DFT results

Calculations on tetragonal ReW (212) (P4/nmm, tetragonal) with r2SCAN yield a surface formation energy of 3.41 J/m². As measured, Be3N2 (Ia-3) has a volume of 6.75 Å³/atom (diffraction). Calculations on cubic beryllium nitride with r2SCAN yield an average volume per atom of 6.7 Å³/atom. Calculations on cubic Co3ZnTe4 (P-43m, cubic) with HSE06, on the structure from r²SCAN yield an ion-clamped dielectric constant from the HSE06 hybrid functional of 7.83. With HSE06, we obtain for orthorhombic Be8BaAs2P4 (Immm, orthorhombic) (temperature: 300) a lattice thermal conductivity along the most conductive direction at 300 K from the Boltzmann transport equation with HSE06 of 10.87 W m⁻¹ K⁻¹, an average isotopically pure lattice thermal conductivity at 300 K (BTE, HSE06) of 7.88 W m⁻¹ K⁻¹, a τ_4ph⁻¹/τ_tot⁻¹ for heat-carrying phonons at T = 300 K (HSE06, Boltzmann equation) of 8.8 %, a cutoff MFP giving half of the total lattice thermal conductivity at 300 K by the BTE with the HSE06 hybrid functional of 13.0 nm, a phonon thermal conductivity along a at 300 K from the BTE with HSE06 force constants of 10.87 W m⁻¹ K⁻¹ and a b-axis lattice thermal conductivity at 300 K (HSE06, phonon BTE) of 10.54 W m⁻¹ K⁻¹. With r2SCAN, we obtain for monoclinic AgK3 (C2/m, monoclinic) a calculated density of 1.69 g cm⁻³, a decomposition energy (negative if stable) of 33 meV/atom, an E_coh of 1.32 eV/atom and a D(EF) of 0.55 per eV per atom. Calculations on cubic TlPtZrLi (F-43m, cubic) with r²SCAN+rVV10 yield an average volume per atom of 17.4 Å³/atom. In the lab, ZnS (P63mc) shows a band gap of 3.91 eV (2H, 2 K, gap at Gamma). With DD-r²SCANH with spin-orbit coupling, we obtain for wurtzite zinc sulfide a computed VBM–CBM gap of 4.06 eV. With r2SCAN, we obtain for tetragonal Al2CuAsSe2 (I-4m2, tetragonal) a shear modulus μ of 35 GPa and a Young's modulus E of 90 GPa. With r²SCAN+U, we obtain for orthorhombic NpNaO4 (Cmmm, orthorhombic) a formation enthalpy of -2.44 eV/atom. Calculations on monoclinic BeCaB2O5 (C2, monoclinic) with r2SCAN yield a formation enthalpy of -2.86 eV/atom. Calculations on MgSi2O5 (Cmme) with r2SCAN yield a calculated density of 2.27 g cm⁻³, a decomposition energy (negative if stable) of 45 meV/atom and an E_coh of 6.16 eV/atom. With r²SCAN+rVV10, we obtain for monoclinic NaGeNbO5 (Cc, monoclinic) a bulk modulus B0 of 86 GPa. Calculations on monoclinic Co2MgBi2O8 (C2/m, monoclinic) with r²SCAN+U yield a largest site-resolved magnetic moment of 2.58 μ_B, a μ0M of 0.00 T and an energetic preference for ferromagnetism over the lowest-lying alternative ordering of -10 meV per magnetic atom. Calculations on AlCr(BO3)2 (R-3) (temperature: 300, mass of: Al, mass: 58.9) with Boltzmann equation in r²SCAN+U, with Al's mass set to 58.9 (remark: without scattering by spins) yield a κph along b (300 K, Peierls–Boltzmann equation, r²SCAN+U, mass substitution on one element) of 34.13 W m⁻¹ K⁻¹ and a κph ∥ c (300 K, phonon BTE, r2SCAN+U, mass of one atomic species changed) of 29.53 W m⁻¹ K⁻¹. Calculations on MgNb2O4 (Pnnm) (gap: G0W0, wavelength: 1550, thickness: 500) with an independent-particle absorption spectrum (r²SCAN, shifted to G0W0's gap) yield a computed offset of the absorption edge above Eg of 0.10 eV, a n(1550 nm) of 2.81 and a birefringence value (Δn) at λ = 1550 nm of 1.006. With Boltzmann equation in PET-MAD, on a structure that the potential relaxed and DFT didn't, we obtain for tetragonal BeLi2SiS4 (P-42c, tetragonal) (temperature: 300) a relative weight of the Wigner coherence term in κ_lat at 300 K (BTE with an ML interatomic potential) of 1.43 %, a 4-phonon scattering normalised by total scattering for heat-transporting modes at 300 K (phonon Boltzmann equation, MLFF) of 7.4 %, a phonon mean free path at which the normalized cumulative κL reaches 0.5 (BTE with an MLFF, T = 300 K) of 86.9 nm, a κph(300 K) along a from Boltzmann transport with a machine-learned force field of 16.23 W m⁻¹ K⁻¹, a lattice contribution to the thermal conductivity along b at 300 K (Boltzmann transport, ML interatomic potential) of 16.23 W m⁻¹ K⁻¹ and a lattice thermal conductivity κL in the c direction at 300 K from the phonon BTE with a machine learning interatomic potential of 16.28 W m⁻¹ K⁻¹. Calculations on delafossite copper indium oxide (temperature: 300) with r²SCAN+U yield a lattice thermal conductivity along the most conductive direction at 300 K (BTE, r2SCAN+U) of 38.16 W m⁻¹ K⁻¹, a directionally averaged isotopically pure lattice thermal conductivity κ_lat at 300 K from the Boltzmann transport equation with r²SCAN+U of 31.08 W m⁻¹ K⁻¹, a relative weight of four-phonon processes in the scattering of heat-conducting phonons at 300 K (r2SCAN+U Boltzmann transport) of 12.0 %, a r2SCAN+U BTE phonon MFP at 50% thermal conductivity accumulation at 300 K of 173.8 nm, a lattice thermal conductivity along the a axis at 300 K from the Boltzmann transport equation with r2SCAN+U of 26.44 W m⁻¹ K⁻¹ and a κ_lat,b (300 K, BTE, r²SCAN+U) of 26.44 W m⁻¹ K⁻¹. Calculations on cubic Os8Hf7Lu (Pm-3m, cubic) with r2SCAN yield an average volume per atom of 17.2 Å³/atom. Calculations on cubic AlBeB (F-43m, cubic) (temperature: 300) with Boltzmann equation in r²SCAN yield an average phonon broadening relative to mode frequency at 300 K from the BTE with the r2SCAN functional of 1.41 % and a fraction of the phonon thermal conductivity carried by interband tunneling at 300 K (r2SCAN BTE) of 1.40 %. With PBEsol, we obtain for Zr4B4BiS (P-6m2) a magnetic moment of 0.00 Bohr magnetons per atom. With r²SCAN+rVV10, we obtain for monoclinic chlorofluoromethane (101) (P2_1, monoclinic) an E_vac − E_VBM of 7.77 eV. Calculations on orthorhombic SnZnO2 (Pca2_1, orthorhombic) with r²SCAN+rVV10 yield an average volume per atom of 15.8 Å³/atom. With r2SCAN, we obtain for monoclinic Ti2Hf4Cu9Na3O18 (C2, monoclinic) a calculated density of 6.20 g cm⁻³, a decomposition energy (negative if stable) of 45 meV/atom and an E_coh of 5.68 eV/atom. With HSEsol, we obtain for Sr3Pb2Ti6SnO18 (Amm2) a computed VBM–CBM gap of 2.14 eV. Calculations on tetragonal Pb5In4Ca (113) (P4/mmm, tetragonal) with r2SCAN yield a work function of 3.79 eV. Calculations on alpha-gallium germanium telluride (carriers: both) with HSE06 with spin-orbit coupling where it matters, at 300 K yield an electron density-of-states effective mass (HSE06) of 0.78 m_e and a HSE06 hole DOS mass of 0.27 m_e. With r2SCAN, we obtain for LaNi2P2 (I4/mmm) a magnetic moment of 0.00 Bohr magnetons per atom. Calculations on the (100) surface of BeGeN2 (Pmc21) with r2SCAN yield a surface formation energy of 2.51 J/m². Calculations on cubic Hf6Li2CON6 (Fm-3m, cubic) with r2SCAN yield a lowest plasma energy ħω_p over all polarisations of 5.14 eV, an intermediate-to-maximum principal plasma frequency ratio of 1, a flat-surface solar absorptance of 50 %, a visible light transmission (VLT) at 200 nm film thickness of 30 %, a plasmonic figure of merit −ε′/ε″ at 555 nm of 0.00 and a reflectivity R(λ = 555 nm) of 11 %. With r²SCAN+rVV10, we obtain for trigonal In2C3Te3 (P3m1, trigonal) an average volume per atom of 25.0 Å³/atom. Calculations on As2Te2Se (R-3m) with r²SCAN+rVV10 yield a formation enthalpy of -0.05 eV/atom. With r2SCAN, we obtain for the (310) surface of Mo2B (I4/m) a surface formation energy of 3.27 J/m².